Calculated properties

tetragonal GeO2, under uniaxial strain of -2% in the [110] direction by r2SCAN+D3(BJ) -> computed direct band gap 2.737 eV; vs experiment: unstrained GeO2 (rutile, P42/mnm): band gap = 4.68 eV (10 K, optical absorption)
Na2CdSnTe4 in I-4 by r2SCAN+rVV10 -> computed direct band gap 1.523 eV
Zn4S2SeTe in I-4, #82 by r2SCAN -> computed direct band gap 2.012 eV
CaGa2S2Se2 in Cccm, #66 by HSE12 -> computed direct band gap 3.655 eV, hole effective mass (harmonic mean over directions) 0.646 mₑ, arithmetic mean of the Voigt and Reuss shear moduli 21.91 GPa, VRH Young's modulus 55.34 GPa, Poisson's ratio νH in the Hill approximation 0.263, longitudinal wave velocity of the polycrystalline aggregate 4.129 km s⁻¹
chalcopyrite CdSiAs2 in I-42d, #122, strained +3% in shear between [110] and [001] by PBEsol+D3 -> computed direct band gap 0.679 eV; vs experiment: unstrained CdSiAs2 (chalcopyrite, I-42d): band gap = 1.55 eV
Cs2PbZn2Se4 in C2/m, #12, using the Cs2PbZn2S4 cell parameters by HSE06 -> computed direct band gap 2.155 eV
Mg2ZnO3 in Immm, #71, external pressure of 4 GPa by r2SCAN -> computed direct band gap 4.554 eV
SrAgAsO4 in Cmcm, #63 by HSE06 -> computed direct band gap 4.135 eV